Computed values

HfCuGe$_{2}$ (space group P4/nmm) / r2SCAN / enthalpy of formation: -0.41 eV/atom
beta-AlAsO$_{4}$ / r2SCAN / enthalpy of formation: -2.14 eV/atom [experimental value: AlAsO4 (P3121): formation enthalpy = -1431.1 kJ/mol (298.15 K)]
CuGa$_{3}$P$_{2}$Te$_{2}$ (space group P-4m2) / r2SCAN / enthalpy of formation: -0.39 eV/atom
Co (space group Fm-3m) / r2SCAN / enthalpy of formation: 0.00 eV/atom [experimental value: formation enthalpy = 0.11 kcal/mol (β, fcc, 298 K, relative to α hexagonal Co)]
Er6Al2Ge7 (space group C2/m) / r2SCAN / enthalpy of formation: -0.80 eV/atom
Sc$_{2}$MoAl$_{3}$ (space group R-3m) / r2SCAN / enthalpy of formation: -0.46 eV/atom
Sc6Os7Al16 (space group Fm-3m) / r2SCAN / enthalpy of formation: -0.66 eV/atom
Sc$_{5}$Ge$_{3}$ (space group P6$_{3}$/mcm) / r2SCAN / enthalpy of formation: -0.92 eV/atom
SrS$_{3}$ (space group Pmma) / r2SCAN / enthalpy of formation: -1.05 eV/atom
β-Ga2O3 (space group C2/m) / r2SCAN / enthalpy of formation: -2.09 eV/atom [experimental value: formation enthalpy = -1089.1 kJ/mol (β, monoclinic)]
La$_{2}$AlGe$_{6}$ (space group Amm2), spin polarization neglected / r2SCAN / enthalpy of formation: -0.39 eV/atom
TiNb3C4 (space group Pm-3m) / r2SCAN / enthalpy of formation: -0.74 eV/atom
TiCrC$_{2}$ (space group P6$_{3}$/mmc) / r2SCAN / enthalpy of formation: -0.43 eV/atom
Np$_{4}$Ru$_{7}$Sb$_{6}$ (space group Im-3m) / r2SCAN / enthalpy of formation: -0.53 eV/atom
WMo3Se8 (space group P-6m2) / r²SCAN+D4 / enthalpy of formation: -0.72 eV/atom
Er$_{2}$MgGa$_{2}$ (space group P4/mbm) / r2SCAN / enthalpy of formation: -0.62 eV/atom
Mn6NiGaN2 (space group Fm-3m) / r2SCAN / enthalpy of formation: -0.39 eV/atom
thortveitite (Sc2Si2O7) (space group C2/m) / r2SCAN / enthalpy of formation: -3.44 eV/atom
Nb3Te2 (space group I4/mmm) / r2SCAN / enthalpy of formation: -0.41 eV/atom
D022 WNi$_{3}$ / r2SCAN / enthalpy of formation: -0.04 eV/atom
BaCu$_{2}$O$_{2}$ (space group I4$_{1}$/amd) / r2SCAN / enthalpy of formation: -1.50 eV/atom
B20 CoSi / r2SCAN / enthalpy of formation: -0.48 eV/atom [experimental value: formation enthalpy = -94.59 kJ/mol (298 K, Knudsen effusion mass spectrometry)]
Sc$_{6}$Co$_{2}$Si (space group P-62m) / r2SCAN / enthalpy of formation: -0.21 eV/atom
Zr$_{3}$Zn$_{3}$N (space group Fd-3m) / r2SCAN / enthalpy of formation: -0.85 eV/atom
HfMoP (space group P-62m) / r2SCAN / enthalpy of formation: -1.03 eV/atom
wolframite-type ScTaO$_{4}$ / r2SCAN / enthalpy of formation: -3.49 eV/atom
TlIn$_{2}$GaSe$_{4}$ (space group I222) / r2SCAN / enthalpy of formation: -0.63 eV/atom
YZr4N4 (space group I4/m) / r2SCAN / enthalpy of formation: -1.74 eV/atom
Zr$_{6}$Cu$_{16}$Al$_{7}$ (space group Fm-3m) / r2SCAN / enthalpy of formation: -0.39 eV/atom
rock-salt LaTe (space group Fm-3m) / r2SCAN / enthalpy of formation: -1.84 eV/atom [experimental value: formation enthalpy = -279.2 kJ/mol (298 K, Knudsen effusion mass spectrometry)]
LaMgGa (space group P-62m) / r2SCAN / enthalpy of formation: -0.55 eV/atom
beta-Sn (space group I4$_{1}$/amd) / r2SCAN / enthalpy of formation: 0.13 eV/atom [experimental value: Sn (grey, Fd-3m): formation enthalpy = -2.1 kJ/mol (298 K)]